DFT results

compound, space group, case, theory, remark, theoretical E_g (direct) [eV], observed
CdZnTe₂ (cadmium zinc telluride), "R3m, No. 160", +1% isotropic strain within the (0001) plane, HSE06@PBE, -, 1.317, -
YScGaN₃ (yttrium scandium gallium nitride), "P3m1, No. 156", fixed YScInN₃ cell, GW (G0W0 from LDA), -, 2.484, -
zinc-blende GeC, -, -, DFT (PBE), -, 3.142, -
CuAu-ordered Ga₂SbAs, "P-4m2, No. 115", -, hybrid DFT (HSE06), -, 0.683, "GaAs0.5Sb0.5 (alloy, F-43m): band gap = 0.81 eV"
10H-SiC, "P3m1, No. 156", uniaxial [0001] strain of +2%, GFN1-xTB (tight binding), -, 2.961, "unstrained SiC (cubic, F-43m): smallest direct gap = 6.0 eV (300 K)"
CdZn3O4, Cm, at 12 GPa, DFT (r2SCAN), -, 0.787, "CdZn3O4 (alloy, P63mc): band gap = 2.46 eV (film, near-band-edge luminescence)"
In₂SbAs, "P-4m2, No. 115", -, PBE0, -, 0.815, "InAs0.50Sb0.50 (alloy, zinc blende, F-43m): band gap = 0.11 eV (film, 5 K, magneto-infrared transmission)"
SnO₂ (tin oxide), "P6₄22, No. 181", -, rev-vdW-DF2, -, 1.769, SnO2 (P42/mnm): band gap = 3.5 eV (n-type electrode)
NiPS₃, "C2/m, No. 12", -, DFT (LDA), -, 0.493, optical gap = 1.6 eV (monoclinic)
Bi₄Sb₂Te₅Se, "P3m1, No. 156", -, DFT (LDA), doubtful: the gap is so narrow that the bands may be crossed or inverted, 0.102, -
InGaN₂ (indium gallium nitride), "R3m, No. 160", +2.25% isotropic strain within the (0001) plane, DFT (PBEsol), -, 0.154, "In0.5Ga0.5N (alloy, wurtzite, P63mc): band gap = 1.75 eV (film, 295 K, optical absorption)"
HfZrO4, P21, -, HSE06@PBE, -, 6.248, -
Si₂GeO₆, "C222, No. 21", "under biaxial strain of +2.4% in the (100) plane, other dimensions fixed", DFT (PBEsol), -, 4.085, -
brownmillerite Ba₂In₂O₅, -, -, hybrid DFT (HSE06), -, 2.195, "optical gap = 2.94 eV (at an unstated temperature, by diffuse reflectance spectroscopy, on a polycrystal)"
LuGa₂AlO₆ (lutetium gallium aluminum oxide), "Cm, No. 8", -1.5% isotropic strain within the (001) plane, PBE+D3(BJ), -, 2.659, -
ZnO (zinc oxide), -, -, GW (G0W0 from PBE), -, 2.156, band gap = 3.37 eV (wurtzite)